DFT results

At the PET-OMat-S (machine-learned potential) level, LaYAl2O6 in Imm2 shows a volume of 11 Å³/atom.
At the PET-MAD-S 1.6 (machine-learned potential) level, Pb$_3$SnS$_4$ in Cmmm shows an energy relative to the C2/m order with 42% unlike pairs of 0.599 meV/atom.
At the TASK level, B2 RuAl in Pm-3m (-0.8% biaxial strain in the (110) plane) shows a density of states within about 0.2 eV of the Fermi level of 0.695 states/eV per atom and a mean Fermi velocity of 6.301 10⁵ m/s.
According to GGA-PBEsol, RbLiMoO4 in P31c (+1% biaxial strain in the (0001) plane) has a calculated smallest direct gap of 4.589 eV.
According to r²SCAN+SOC, Co$_4$PdCu in P$\bar{6}$ (with the lattice vectors of Co$_4$NiCu) has a density of states within about 0.2 eV of the Fermi level of 0.675 states/eV per atom, a largest spin moment on one atom of 1.870 μB and a largest orbital moment on one atom, in size of 0.065 μB.
According to PBEsol+DMFT, MnPd3PtNi3 in P-4m2 (on the lattice of MnFe3PtNi3) has a largest lasting moment of a d shell in the paramagnet of 3.384 μB and a largest instantaneous moment of a d shell of 3.576 μB.
According to GGA-PBEsol, thortveitite-type indium germanate (shear strain of +3% between the [001] and [010] directions) has a mean electron effective mass of 0.24 m_e.
According to GGA-PBEsol, Mn$_3$Fe$_3$PtCo in P4mm (remark: doubtful) has a density of states within about 0.2 eV of the Fermi level of 1.191 states/eV per atom, a spin polarisation near the Fermi level of 5.59 % and a largest spin moment on one atom of 1.850 μB.
According to PBEsol+DMFT, CoNiAg6 in Cmmm has a calculated band gap of 0.0 eV.
At the PBEsol+D3(BJ) level, Al2PAs in Pmn21 (-1.2% uniaxial strain along [010]) shows a hole mass (harmonic mean over directions) of 0.375 m_e.
At the GGA-PBEsol level, Sc$_5$CoGa$_4$ in P4/mmm (biaxially strained by -1% in the (001) plane) shows a density of states within about 0.2 eV of the Fermi level of 0.452 states/eV per atom, a spin polarisation near the Fermi level of 1.94 %, a largest spin moment on one atom of 0.765 μB, a magnetocrystalline anisotropy (positive for an easy axis) of -0.001 meV/atom, a magnetocrystalline anisotropy per volume (positive for an easy axis) of -0.007 MJ/m³ and an orbital moment of the most magnetic element of 0.036 μB.
According to r²SCAN, ordered Ta$_{0.8}$Nb$_{0.2}$Mo in P4/mmm (shear strain of +0.75% between the [100] and [001] directions) has a density of states within about 0.2 eV of the Fermi level of 0.651 states/eV per atom, an energy relative to the unstrained cell of 0.087 meV/atom and a shear stress of 0.331 GPa.
According to r²SCAN+D3(BJ), C$_4$H$_{11}$NO$_2$ in P2$_1$/c (external pressure of 1.5 GPa) has a volume of 7 Å³/atom. When C4H11NO2 (P21/c) at ambient pressure is measured, the volume is 7.95 Å³/atom (200 K, diffraction).
At the DFT-LDA level, CoNi2Zn in P4/mmm shows a bulk modulus of 218 GPa.
At the PET-OMat-S (machine-learned potential) level, CaNi$_2$Ga in P6$_3$/mmc (remark: without LO-TO splitting) shows a highest zone-center phonon frequency of 261 cm-1.
At the r²SCAN level, a free-standing 2D crystal of Pt$_3$S$_2$Te$_2$Se$_2$ (both in-plane lattice constants changed by -1%) shows a mean distance to the nearest neighbour of 2.467 Å, a height between the outermost atoms of 3.353 Å, a shortest distance from Pt to its first shell of neighbours of 2.375 Å and a longest distance from Pt to its first shell of neighbours of 2.682 Å.